Computed values

According to r2SCAN, Reuss's bound at 300 K, cubic Laves phase ZrCr2 has a B0 of 80 GPa. When it is measured, the bulk modulus is 162 GPa (C15).
According to B3LYP, CsHoZnTe3 [Cmcm, orthorhombic] has a lattice parameter a of 4.513 Å, a b-axis length of 17.586 Å and a c-axis lattice parameter of 11.913 Å. When it is measured, a = 4.376, b = 16.721, c = 11.582 Å (153 K, X-ray diffraction, on the paper's own axes).
At the PBE+U level, MnV2O4 [Fd-3m] shows a B0 of 158 GPa.
According to PBE0, Ag2GeS3 [Cmc2_1, orthorhombic] has a formation energy from the elements of -0.32 eV atom⁻¹. When it is measured, the formation enthalpy is -198 kJ/mol (298 K, EMF).